ordered Ga0.25Al0.75N (space group Amm2, no. 38) by DD-RSH-CAM => calculated energy band gap 5.25 eV [experimental value: Ga0.25Al0.75N (alloy, wurtzite, P63mc): band gap 5.25 eV (film, 300 K, deep-UV photoluminescence)]
In7P5Sb2 (space group R3m, no. 160) by HISS => electron effective mass m* 0.07 m_0
LaZn4Ba (space group F-43m, no. 216) by DFT-r2SCAN => formation energy per atom -0.18 eV/atom
AgAuS (space group P21/m), -1% biaxial strain in the (100) plane by SevenNet-l3i5+D3(BJ) (machine-learned potential) => average volume per atom 22.1 Å³ per atom
SnAlGa4Ni6 (space group I4/mmm, no. 139) by DFT-r2SCAN (remark: without LO-TO splitting) => highest-frequency Γ mode without LO–TO splitting 278 cm^-1
BaAgSn (space group P-6m2) by DFT-PBEsol (remark: without LO-TO splitting) => highest-frequency Γ mode without LO–TO splitting 133 cm^-1
ZnCo2Nb (space group Fm-3m, no. 225), +2.4% isotropic strain within the (001) plane by N12 (remark: without LO-TO splitting) => highest-frequency Γ mode without LO–TO splitting 244 cm^-1
Ni3N (space group P6322) by DFT-HSE06 => N(E) within ~0.2 eV of E_F 0.333 states/eV per atom
ordered PbS0.5Se0.5 (space group I4_1/amd, no. 141) by DFT-HSE06 => calculated E_g^dir 0.800 eV [experimental value: PbS0.5Se0.5 (alloy, Fm-3m): band gap 0.33 eV (300 K)]
In4C2SSe (space group I-4, no. 82) by PET-OMAD-S (machine-learned potential) => average volume per atom 21.2 Å³ per atom
LaH2I (space group P-3m1, no. 164), sheared by +3.6% between the [11-20] and [0001] axes by PET-MAD-S 1.6+D3(BJ) (machine-learned potential) (remark: without LO-TO splitting) => highest-frequency Γ mode without LO–TO splitting 1027 cm^-1
ScCdAsSe (space group R3m, no. 160) by DFT (LDA) => B_0 61 GPa
Nb5TaC3 (space group Cm, no. 8) by DFT-r2SCAN => density ρ 8.980 g/cm^3, average nearest-neighbor distance 2.182 Å, a-axis length 5.427 Å, b-axis length 9.398 Å, lattice parameter c 4.941 Å, lattice angle β of the conventional cell 90.22 °
InGa2P2As (space group Cm), on the lattice of InGa2P2Sb by LAK => calculated E_g^dir 1.231 eV
Ag2N2C2SO (space group Pm, no. 6) by rVV10 => electron effective mass m* 0.76 m_0
ordered Sn0.5Ge0.25Si0.25 (space group Cm, no. 8) by DFT (LDA) => average volume per atom 21.9 Å³ per atom